{"formula": "Ag2CdCl4", "sg": "C2/m", "xc": "MACE-MPA-0 (machine-learned potential)", "heat of formation [eV per atom]": -0.83}
{"formula": "NiPtTiZn", "sg": "I-4m2", "xc": "BEEF-vdW", "heat of formation [eV per atom]": -0.60}
{"formula": "O2TeU2", "sg": "I4/mmm", "xc": "r2SCAN", "remark": "doubtful", "DOS near EF (about ±0.2 eV) [states/eV per atom]": 0.437, "DOS spin polarization near EF [%]": 100}
{"formula": "Ta4W", "sg": "C2/m", "xc": "r2SCAN", "D_calc [g/cm3]": 17.13, "mean distance to the closest neighbouring atom [Å]": 2.807, "lattice parameter along the a axis [Å]": 13.49, "unit-cell parameter b [Å]": 4.620, "c [Å]": 2.852, "∠(a, c) of the conventional cell [deg]": 98.08}
{"formula": "Al3Ga4P3Sb4", "sg": "R3m", "case": "+0.8% biaxial strain in the (0001) plane", "xc": "r2SCAN", "volume per atom [Å³/atom]": 25.6}
{"formula": "N2PbZr", "sg": "R-3m", "xc": "r2SCAN", "second-order elastic constant C13 [GPa]": 77.85, "second-order elastic constant C33 [GPa]": 317.5, "second-order elastic constant C44 [GPa]": 76.02, "Poisson's ratio (Voigt–Reuss–Hill average)": 0.244, "polycrystalline longitudinal sound velocity [km/s]": 5.617, "speed of sound (shear waves, polycrystal) [km/s]": 3.268}
{"formula": "Pd2PuSi2", "sg": "I4/mmm", "case": "+2.4% biaxial strain in the (110) plane, other dimensions held", "xc": "PBEsol", "total magnetic moment per atom [Bohr magnetons per atom]": 0.00}
{"formula": "Hf2NbSe3Te3", "sg": "P3m1", "case": "+2% biaxial strain in the (0001) plane", "xc": "LAK", "DOS near EF (about ±0.2 eV) [states/eV per atom]": 0.425}
{"formula": "theta-Al2O3", "sg": "C2/m", "case": "+3.6% uniaxial strain along [100]", "experiment": "unstrained Al2O3 (C2/m): volume = 9.37 Å³/atom (diffraction)", "xc": "PBEsol", "volume per atom [Å³/atom]": 9.6}
{"formula": "KH2PO3S", "sg": "Cm", "case": "+3% biaxial strain in the (001) plane, other dimensions held", "xc": "PBEsol", "mean distance to the closest neighbouring atom [Å]": 1.513, "shortest center-to-vertex distance in the H coordination polyhedron [Å]": 1.045, "distance from hydrogen to the furthest atom in its first coordination sphere [Å]": 1.045}
{"formula": "ordered Zn0.5Cd0.5Te", "sg": "P-4m2", "case": "+3% uniaxial strain along [110]", "xc": "r2SCAN", "effective mass of electrons [m_0]": 0.10}
{"formula": "Al2Co2Ti", "sg": "R3m", "case": "-2% uniaxial strain along [0001]", "xc": "EAM (force field)", "remark": "doubtful: it relaxed to a cell whose proportions differ from the given one's by over 8%", "volume per atom [Å³/atom]": 14.4}